Simulation summary

[vdW-DF3-opt2] HfP2S6 (Fdd2, orthorhombic): calculated Eg = 2.13 eV
[HSE06] Cs3Bi2Cl9 (R3m): calculated smallest direct band-gap energy Eg,dir = 4.57 eV; vs experiment: Cs3Bi2Cl9 (Pnma): smallest direct gap 4.42 eV (295 K, continuum onset)
[r2SCAN+rVV10] CoS8Sn2Ta (P1, triclinic): ΔEf = -0.63 eV/atom
[r²SCAN] As4PbRh6 (P-6m2, hexagonal): ΔEf = -0.44 eV/atom
[HSE (33% exact exchange) with Kumagai-Oba correction] GaSb incorporating 40% AlSb and 10^20.05 germanium atoms per cm³, grown at 700 °C with anion share 0 under a hydrogen pressure of 10^−3 bar and subsequently heat-treated at 350 °C: thermal ionisation energy of the acceptor = 0.0193 eV
[r²SCAN] skutterudite Ge12NdPt4(100) surface: surface energy γ = 0.99 J/m^2
[PBE] Ni2Th(001) surface (P4/nmm, tetragonal), no spin: surface energy γ = 0.80 J/m^2
[r²SCAN] LaCoGe (P4/nmm): crystal density = 7.14 g/cm^3, total density of states (TDOS) at EF = 0.44 per eV per atom
[r²SCAN] GaLuRu (Pnma, orthorhombic): crystal density = 10.66 g/cm^3, formation energy with respect to competing phases = 16 meV/atom, atomization energy per atom = 5.07 eV/atom, total density of states (TDOS) at EF = 0.60 per eV per atom
[r²SCAN] Li3Mg2SbTe2 (P6_3mc, hexagonal): crystal density = 3.49 g/cm^3, formation energy with respect to competing phases = 9 meV/atom, atomization energy per atom = 2.87 eV/atom
[HSE06] BiF5Rb2 (Cmcm, orthorhombic): calculated Eg = 6.57 eV
[r²SCAN] LaRhTi2 (Cmcm, orthorhombic): ΔEf = -0.44 eV/atom